Calculated properties

La4Sn3 (I-43d) by r²SCAN → shear modulus 28.5 GPa, Young's modulus 71.4 GPa, Poisson ratio 0.25, density 6.34 g/cm³, hydrostatic bulk modulus 48.4 GPa, universal anisotropy index 0.26
Ag(NH$_3$)Br (P2$_1$/m) by r2SCAN+rVV10 → shear modulus 7.7 GPa, Young's modulus 20.5 GPa, Poisson ratio 0.33, density 4.24 g/cm³, hydrostatic bulk modulus 19.5 GPa, universal anisotropy index 0.87
Mn2Co2Ni2InGa (P-4m2) by r²SCAN → shear modulus 85.4 GPa, Young's modulus 217 GPa, Poisson ratio 0.27, density 8.66 g/cm³, hydrostatic bulk modulus 159 GPa, universal anisotropy index 1.1
Ba$_3$Fe$_2$RuO$_9$ (P$\bar{3}$m1) by r2SCAN+U → shear modulus 69.4 GPa, Young's modulus 179 GPa, Poisson ratio 0.29, density 6.52 g/cm³, hydrostatic bulk modulus 142 GPa, universal anisotropy index 1.0
FeRuIr$_6$ (P4/mmm) by r²SCAN → shear modulus 208 GPa, Young's modulus 518 GPa, Poisson ratio 0.24, density 19.5 g/cm³, hydrostatic bulk modulus 335 GPa, universal anisotropy index 0.25
TiFeIrGa (F-43m) by r²SCAN → shear modulus 120 GPa, Young's modulus 301 GPa, Poisson ratio 0.25, density 11.4 g/cm³, hydrostatic bulk modulus 201 GPa, universal anisotropy index 0.10
CoRh2PtAl4 (R-3m) by r²SCAN → shear modulus 97.7 GPa, Young's modulus 252 GPa, Poisson ratio 0.29, density 8.94 g/cm³, hydrostatic bulk modulus 197 GPa, universal anisotropy index 0.32
Ni$_3$Cu$_7$ (C2/m) by r²SCAN → shear modulus 65.2 GPa, Young's modulus 175 GPa, Poisson ratio 0.34, density 9.31 g/cm³, hydrostatic bulk modulus 183 GPa, universal anisotropy index 1.9
Ba7RhAu4 (Cm) by r²SCAN → shear modulus 9.6 GPa, Young's modulus 25.4 GPa, Poisson ratio 0.32, density 6.58 g/cm³, hydrostatic bulk modulus 23.7 GPa, universal anisotropy index 0.53
Na$_4$SnO$_3$ (Cc) by r²SCAN → shear modulus 24.1 GPa, Young's modulus 60.0 GPa, Poisson ratio 0.25, density 3.25 g/cm³, hydrostatic bulk modulus 38.5 GPa, universal anisotropy index 0.34
Ta$_3$PdN (Cmcm) by r²SCAN → shear modulus 79.6 GPa, Young's modulus 216 GPa, Poisson ratio 0.36, density 15.1 g/cm³, hydrostatic bulk modulus 255 GPa, universal anisotropy index 1.2
dysprosium titanate (Dy$_2$Ti$_2$O$_7$) (Fd$\bar{3}$m) by r²SCAN → shear modulus 113 GPa, Young's modulus 287 GPa, Poisson ratio 0.27, density 6.90 g/cm³, hydrostatic bulk modulus 208 GPa, universal anisotropy index 0.02; vs expt.: density = 6870 kg/m³, bulk modulus = 197 GPa (single crystal, resonant ultrasound spectroscopy)
TiRhSi (Pnma) by r²SCAN → shear modulus 98.6 GPa, Young's modulus 254 GPa, Poisson ratio 0.29, density 6.91 g/cm³, hydrostatic bulk modulus 201 GPa, universal anisotropy index 0.20
Sr$_6$Au(CN$_2$)$_2$N$_3$ (P2$_1$2$_1$2) by r²SCAN → shear modulus 28.3 GPa, Young's modulus 73.9 GPa, Poisson ratio 0.30, density 4.94 g/cm³, hydrostatic bulk modulus 62.0 GPa, universal anisotropy index 0.40
MnTi3V2(PO4)6 (R3) by r2SCAN+U → shear modulus 60.9 GPa, Young's modulus 158 GPa, Poisson ratio 0.30, density 3.26 g/cm³, hydrostatic bulk modulus 127 GPa, universal anisotropy index 0.06
VCr$_2$Pd$_9$ (P4/mmm) by r²SCAN → shear modulus 65.2 GPa, Young's modulus 173 GPa, Poisson ratio 0.33, density 10.5 g/cm³, hydrostatic bulk modulus 170 GPa, universal anisotropy index 1.4